{"formula": "Mg₂ZnO₃", "sg": "P3m1, no. 156", "case": "P3m1 ordering, 33% unlike pairs", "xc": "HSE06@PBE", "calculated Eg (direct) [eV]": 3.951}
{"formula": "ZrN (zirconium mononitride)", "sg": "P6₃/mmc, no. 194", "case": "(0001) plane strained biaxially by -4.5%", "xc": "PET-OMat-S (machine-learned potential)", "remark": "without LO-TO splitting", "highest-frequency Γ mode without LO–TO splitting [cm-1]": 647}
{"formula": "W2SSe3", "case": "sheet", "xc": "r2SCAN meta-GGA", "conduction-band effective mass [m0]": 0.33}
{"formula": "ordered Zr₀.₂₅Ti₀.₇₅Si", "sg": "Pm, no. 6", "xc": "DFT (PBE)", "density of states within about 0.2 eV of the Fermi energy [states/eV per atom]": 0.317}
{"formula": "YSc₂Al₂N₅", "sg": "R3m, no. 160", "xc": "r2SCAN meta-GGA", "calculated E_gap [eV]": 0.76}
{"formula": "ordered SnSe₀.₄Te₀.₆", "sg": "R-3m, no. 166", "case": "-1.2% strain applied along the [0001] axis", "xc": "r2SCAN meta-GGA", "mean atomic volume [Å^3/atom]": 30.1}
{"formula": "KRu₂S₆", "sg": "Fd-3m, no. 227", "case": "P = 8 GPa", "xc": "DFT (PBEsol)", "calculated E_gap [eV]": 0.00}
{"formula": "ordered In₀.₇₅Ga₀.₂₅P", "sg": "P-43m, no. 215", "case": "lattice parameters set to In₃GaAs₄ values", "xc": "SevenNet-0 (machine-learned potential)", "lowest ω_opt(Γ) (< 0 if imaginary) [cm-1]": 81.39}
{"formula": "ordered KTa₀.₅Nb₀.₅O₃", "sg": "P4/mmm, no. 123", "xc": "PET-OMat-S (machine-learned potential)", "remark": "without LO-TO splitting", "highest-frequency Γ mode without LO–TO splitting [cm-1]": 788}
{"formula": "cubic ruthenium(VIII) oxide", "case": "(111) plane strained biaxially by +1.2%", "xc": "PET-MAD-S 1.6+D3(BJ) (machine-learned potential)", "mean atomic volume [Å^3/atom]": 15.3}
{"formula": "YMn₃Hf₃Ge₆", "sg": "P6mm, no. 183", "xc": "r2SCAN meta-GGA", "remark": "doubtful: it relaxed to a cell whose proportions differ from the given one's by over 8%", "enthalpy of formation [eV atom⁻¹]": -0.34}
{"formula": "TiOSe", "sg": "F-43m, no. 216", "case": "lattice parameters set to ZrOSe values", "xc": "DFT (PBEsol)", "remark": "without LO-TO splitting", "highest-frequency Γ mode without LO–TO splitting [cm-1]": 213}
{"formula": "MoHfCN", "sg": "I-4m2", "xc": "MS2", "remark": "doubtful: it includes the strain energy of another functional's geometry", "enthalpy of formation [eV atom⁻¹]": -0.72}
{"formula": "ordered TiVSi₁.₅Ge₀.₅", "sg": "Pm, no. 6", "case": "+2% strain applied along the [010] axis", "xc": "r2SCAN meta-GGA", "maximum distance from Si to its first-shell neighbors [Å]": 2.781, "avg. transverse strain εT [%]": -0.662}
{"formula": "In₄P₂AsN", "sg": "R3m, no. 160", "xc": "SevenNet-l3i5 (machine-learned potential)", "mean atomic volume [Å^3/atom]": 24.2}
{"formula": "In₂GaN₃", "sg": "P-3m1, no. 164", "case": "(10-10) plane strained biaxially by +1.5%", "xc": "DFT-LDA", "c lattice constant [Å]": 7.897, "mass per unit volume [g cm⁻³]": 8.256, "average nearest-neighbor distance [Å]": 2.181, "shortest Ga nearest-neighbour distance [Å]": 2.093, "maximum distance from Ga to its first-shell neighbors [Å]": 2.211, "(10-10) out-of-plane strain [%]": -1.119}
{"formula": "Mo3CrN4", "sg": "P-6m2", "case": "P3m1 order with 6% unlike pairs", "xc": "DFT (PBE)", "remark": "doubtful: it includes the strain energy of another functional's geometry", "energy relative to the ordered P-3m1 structure [meV per atom]": 1.280}
{"formula": "In₂GaBAs₄", "sg": "I-4, no. 82", "xc": "PET-OMat-S (machine-learned potential)", "mean atomic volume [Å^3/atom]": 23.3}
{"formula": "NiO (nickel(II) oxide)", "sg": "R-3m, no. 166", "case": "(0001) plane strained biaxially by +3%", "xc": "rigid-ion Morse (force field)", "mean atomic volume [Å^3/atom]": 9.6, "measured": "unstrained NiO (Fm-3m): volume 9.08 Å³/atom (diffraction)"}
{"formula": "Cu3AsS4", "sg": "Pmn21", "case": "-0.8% biaxial strain in the (001) plane", "xc": "PET-MAD-S 1.6 (machine-learned potential)", "mean atomic volume [Å^3/atom]": 17.9, "measured": "unstrained Cu3AsS4 (Pmn21): volume 18.37 Å³/atom (diffraction)"}
{"formula": "ordered AlP₀.₂₅As₀.₅Sb₀.₂₅", "sg": "Pm, no. 6", "xc": "DFT (PBEsol)", "enthalpy of formation [eV atom⁻¹]": -0.36}
{"formula": "ordered GeS₁.₅Se₀.₅", "case": "isolated sheet, lattice parameters set to Sn₂S₃Se values", "xc": "LAK", "remark": "doubtful", "valence band maximum below the vacuum level [eV]": 6.86}
{"formula": "WCr₃O₁₂", "sg": "Pm, no. 6", "xc": "rVV10", "conduction-band effective mass [m0]": 1.82}
{"formula": "theta-aluminum oxide", "case": "(001) plane strained biaxially by -1%", "xc": "revPBE+D3(BJ)", "conduction-band effective mass [m0]": 0.40}
{"formula": "NbMoO₄", "case": "isolated sheet, +2.4% in-plane biaxial strain", "xc": "DFT-LDA", "E_vac − EF [eV]": 7.62}
{"formula": "Ti₄H₅", "sg": "P-42m, no. 111", "xc": "DFT (PBE)", "a [Å]": 4.241, "c lattice constant [Å]": 4.554, "mass per unit volume [g cm⁻³]": 3.985, "average nearest-neighbor distance [Å]": 1.883, "shortest Ti nearest-neighbour distance [Å]": 1.873, "maximum distance from Ti to its first-shell neighbors [Å]": 1.924}
{"formula": "Pt₃PdGe₄", "sg": "Pm, no. 6", "case": "+2% strain applied along the [010] axis", "xc": "DFT (PBE)", "mean atomic volume [Å^3/atom]": 16.9}
{"formula": "NiAs-type chromium antimonide", "sg": "P6₃/mmc, no. 194", "case": "P = 10 GPa", "xc": "DFT (PBEsol)", "magnetization M [μ_B/atom]": 1.18}
{"formula": "InGaAlP₃", "sg": "P3m1, no. 156", "xc": "SevenNet-0 (machine-learned potential)", "remark": "without LO-TO splitting", "highest-frequency Γ mode without LO–TO splitting [cm-1]": 385}
{"formula": "Fe₃PdPtNi", "sg": "P4mm, no. 99", "case": "lattice parameters set to Fe₃CoPtNi values", "xc": "DFT (PBEsol)", "density of states within about 0.2 eV of the Fermi energy [states/eV per atom]": 1.049, "spin polarisation near the Fermi level [%]": -69.88, "largest local spin magnetic moment μ_spin [Bohr magnetons]": 2.902}
{"formula": "ordered MoS₀.₅Se₁.₅", "sg": "P3m1, no. 156", "case": "+3.6% strain applied along the [0001] axis", "xc": "GFN1-xTB (tight binding)", "remark": "doubtful: it relaxed to a cell whose proportions differ from the given one's by over 8%", "harmonic mean of the directional hole effective masses [m0]": 1.715, "E_strain [meV per atom]": 4.680, "longitudinal stress in uniaxial tension (+) or compression (−) [GPa]": 1.874}
{"formula": "SbNbTe₄", "sg": "Imma, no. 74", "xc": "r2SCAN meta-GGA", "enthalpy of formation [eV atom⁻¹]": -0.28}